DFT results

Rb2PtP2 in Cmcm, orthorhombic
functional: GGA-PBE
calculated least direct gap: 0.84 eV

Cs2VF7 in P4/nmm
functional: r²SCAN+U
calculated least direct gap: 1.37 eV

Ba4Zr3S10 in I4/mmm
functional: HSE
calculated least direct gap: 1.57 eV

Mg2NbN3 in Cmc21
functional: HSE
calculated least direct gap: 4.06 eV
density: 3.88 g/cm³
energy above competing phases: 44 meV/atom

Ra2LaBiO6 in P-3m1, trigonal
functional: r²SCANh
calculated least direct gap: 3.03 eV
density: 7.08 g/cm³
energy above competing phases: 268 meV/atom

CsKCoO3 in P21/m, monoclinic
functional: r²SCAN+U
calculated least direct gap: 1.82 eV

K3AuSn4 in Pmmn, orthorhombic
functional: HSE
calculated least direct gap: 0.90 eV

CsLuBiF7 in Cmcm, orthorhombic
functional: HSE
calculated least direct gap: 6.78 eV

RbSi3As3 in Pmn21, orthorhombic
functional: HSE
calculated least direct gap: 1.45 eV

Al2SiCN2 in R3m, rhombohedral
functional: HSE
calculated least direct gap: 4.33 eV

RaThBr6 in Cmme, orthorhombic
functional: HSE
calculated least direct gap: 4.26 eV

BaSr2WO6 in F-43m, cubic
functional: HSE
calculated least direct gap: 4.29 eV

defect chalcopyrite mercury thiogallate
functional: r²SCANh
calculated least direct gap: 2.67 eV
density: 4.88 g/cm³
energy above competing phases: -30 meV/atom
expt.: smallest direct gap 2.84 eV, density 5 g/cm³ (defect chalcopyrite)

thiogallate-type cadmium aluminum selenide
functional: HSE
calculated least direct gap: 3.07 eV
density: 4.36 g/cm³
energy above competing phases: -21 meV/atom
expt.: band gap 3.08 eV (13 K, optical energy gap), density 4.54 g/cm³ (defect chalcopyrite)

TlSnSbSe3 in P-1, triclinic
functional: HSE
calculated least direct gap: 0.88 eV

CsCu2I3 in F-43m
functional: HSE
calculated least direct gap: 2.27 eV